We ran r²SCAN and r²SCAN+rVV10 on Sr2SnSe3 [Immm] (remark: has imaginary modes) and found that its optical dielectric constant is 8.28, its RI is 2.88, its Δn is 0.766, its electronic zero-frequency reflectivity R(0) is 0.234, its electronic contribution to the polarizability is 29.9 Å³ per formula unit and its wavenumber of the highest-lying longitudinal polar phonon is 199 cm⁻¹. When NaGaO2 (sodium gallium oxide) [R-3m] is calculated with HSE, the optical dielectric constant is 3.20, the RI is 1.79, the Δn is 0.166, the electronic zero-frequency reflectivity R(0) is 0.080 and the electronic contribution to the polarizability is 4.12 Å³ per formula unit. When CsVO2(SeO3) [P21] is calculated with HSE, the optical dielectric constant is 2.97, the RI is 1.72, the Δn is 0.047, the electronic zero-frequency reflectivity R(0) is 0.070 and the electronic contribution to the polarizability is 14.0 Å³ per formula unit. When K3Nb3O6(BO3)2 [P31m] is calculated with HSE, the optical dielectric constant is 3.80, the RI is 1.95, the Δn is 0.014, the electronic zero-frequency reflectivity R(0) is 0.104 and the electronic contribution to the polarizability is 30.6 Å³ per formula unit. We ran r²SCAN and HSE06 on Ca3MnN3 [Cmcm] and found that its optical dielectric constant is 6.32, its ε_ion is 12.4, its RI is 2.51, its Δn is 0.271, its electronic zero-frequency reflectivity R(0) is 0.186 and its electronic contribution to the polarizability is 16.2 Å³ per formula unit. We ran r²SCAN and HSE06 on K2Cu3Ge5O14 [P-1] and found that its optical dielectric constant is 3.08, its ε_ion is 5.03, its RI is 1.76, its Δn is 0.125, its electronic zero-frequency reflectivity R(0) is 0.075 and its electronic contribution to the polarizability is 31.9 Å³ per formula unit. We ran r²SCAN+rVV10 and HSE06 on NaGdSe2 (sodium gadolinium selenide) [R-3m] and found that its optical dielectric constant is 5.40, its ε_ion is 7.50, its RI is 2.32, its Δn is 0.274, its electronic zero-frequency reflectivity R(0) is 0.159 and its electronic contribution to the polarizability is 14.6 Å³ per formula unit. We ran HSE on InSeF [C2/m] and found that its optical dielectric constant is 4.81, its RI is 2.19, its Δn is 0.356, its electronic zero-frequency reflectivity R(0) is 0.140 and its electronic contribution to the polarizability is 8.45 Å³ per formula unit. We ran HSE on BaAg2MnV2O8 [P-3] and found that its optical dielectric constant is 4.25, its RI is 2.06, its Δn is 0.014, its electronic zero-frequency reflectivity R(0) is 0.120 and its electronic contribution to the polarizability is 24.2 Å³ per formula unit. When 3R-MoSe2 [R3m] is calculated with r²SCAN and r²SCAN+rVV10, the optical dielectric constant is 13.0, the ε_ion is 0.30, the RI is 3.61, the Δn is 1.388, the electronic zero-frequency reflectivity R(0) is 0.320 and the electronic contribution to the polarizability is 11.8 Å³ per formula unit. As measured, MoSe2 (2H, P63/mmc) has an electronic permittivity of 17.1 (in the basal plane, infrared reflectivity). As measured, MoSe2 (P63/mmc) has a refractive index of 4.22. As measured, MoSe2 (layered, uniaxial, P63/mmc) has a size of the birefringence of 1.44 (at 1550 nm, optically negative, spectroscopic ellipsometry). When weberite-type Gd3NbO7 [Cmcm] is calculated with GGA-PBEsol (remark: has imaginary modes), the optical dielectric constant is 5.28, the RI is 2.30, the Δn is 0.059, the electronic zero-frequency reflectivity R(0) is 0.155, the electronic contribution to the polarizability is 20.6 Å³ per formula unit and the wavenumber of the highest-lying longitudinal polar phonon is 687 cm⁻¹. We ran r²SCAN on Ba2PO3N [Pnma] and found that its optical dielectric constant is 3.62, its ε_ion is 11.7, its RI is 1.90, its Δn is 0.014, its electronic zero-frequency reflectivity R(0) is 0.097 and its electronic contribution to the polarizability is 12.5 Å³ per formula unit. When PbTiO3 [R-3c] is calculated with r²SCAN (remark: has imaginary modes), the optical dielectric constant is 7.59, the RI is 2.76, the Δn is 0.007, the electronic zero-frequency reflectivity R(0) is 0.219, the electronic contribution to the polarizability is 9.99 Å³ per formula unit and the wavenumber of the highest-lying longitudinal polar phonon is 668 cm⁻¹. When PbTiO3 (P4mm) is measured, the electronic permittivity is 7 (300 K) and the refractive index is 2.668 (ceramic, at 633 nm, 300 K, ellipsometry). When Cs2Hg3Sn2S8 (cesium mercury tin sulfide) [P-1] is calculated with r²SCAN and r²SCAN+rVV10, the optical dielectric constant is 5.08, the ε_ion is 5.94, the RI is 2.25, the Δn is 0.175, the electronic zero-frequency reflectivity R(0) is 0.148 and the electronic contribution to the polarizability is 59.9 Å³ per formula unit. When Zn5SeS4 [I-4m2] is calculated with r²SCAN, the optical dielectric constant is 5.61, the ε_ion is 3.12, the RI is 2.37, the Δn is 0.000, the electronic zero-frequency reflectivity R(0) is 0.165 and the electronic contribution to the polarizability is 29.2 Å³ per formula unit. We ran r²SCAN on NdGeBO5 [P21/c] and found that its optical dielectric constant is 3.37, its ε_ion is 6.47, its RI is 1.84, its Δn is 0.022, its electronic zero-frequency reflectivity R(0) is 0.087 and its electronic contribution to the polarizability is 10.0 Å³ per formula unit. When Cs2Se [Pnma] is calculated with r²SCAN and r²SCAN+rVV10, the optical dielectric constant is 3.85, the ε_ion is 4.80, the RI is 1.96, the Δn is 0.032, the electronic zero-frequency reflectivity R(0) is 0.106 and the electronic contribution to the polarizability is 14.9 Å³ per formula unit. When Rb2Pd3Se4 (rubidium palladium selenide) [Fddd] is calculated with r²SCAN and r²SCAN+rVV10, the optical dielectric constant is 7.19, the ε_ion is 2.74, the RI is 2.68, the Δn is 0.378, the electronic zero-frequency reflectivity R(0) is 0.209 and the electronic contribution to the polarizability is 38.0 Å³ per formula unit. We ran r²SCAN+rVV10 and HSE06 on Fe(H2PO2)3 [R-3] and found that its optical dielectric constant is 3.03, its ε_ion is 2.97, its RI is 1.74, its Δn is 0.103, its electronic zero-frequency reflectivity R(0) is 0.073 and its electronic contribution to the polarizability is 15.7 Å³ per formula unit. We ran HSE on Ge3F8 [P21/c] and found that its optical dielectric constant is 2.66, its RI is 1.63, its Δn is 0.061, its electronic zero-frequency reflectivity R(0) is 0.058 and its electronic contribution to the polarizability is 12.2 Å³ per formula unit. We ran r²SCAN on PtP2O6 [Pmna] and found that its optical dielectric constant is 3.01, its ε_ion is 1.62, its RI is 1.74, its Δn is 0.187, its electronic zero-frequency reflectivity R(0) is 0.072 and its electronic contribution to the polarizability is 11.7 Å³ per formula unit. We ran r²SCAN+U and HSE06 on K3FeF6 [Fm-3m] (remark: has imaginary modes) and found that its optical dielectric constant is 1.99, its RI is 1.41, its Δn is 0.000, its electronic zero-frequency reflectivity R(0) is 0.029, its electronic contribution to the polarizability is 10.1 Å³ per formula unit and its wavenumber of the highest-lying longitudinal polar phonon is 567 cm⁻¹. When K3FeF6 (phase not stated) is measured, the refractive index is 1.416 (at 589 nm). We ran HSE on YTiTaO6 (yttrium titanium tantalum oxide) [P21/c] and found that its optical dielectric constant is 4.44, its RI is 2.11, its Δn is 0.083, its electronic zero-frequency reflectivity R(0) is 0.127 and its electronic contribution to the polarizability is 13.5 Å³ per formula unit. When VP4 (vanadium phosphide) [C2/c] is calculated with r²SCAN and PBEsol+U, the optical dielectric constant is 18.4, the ε_ion is 1.83, the RI is 4.29, the Δn is 0.472, the electronic zero-frequency reflectivity R(0) is 0.387 and the electronic contribution to the polarizability is 16.9 Å³ per formula unit.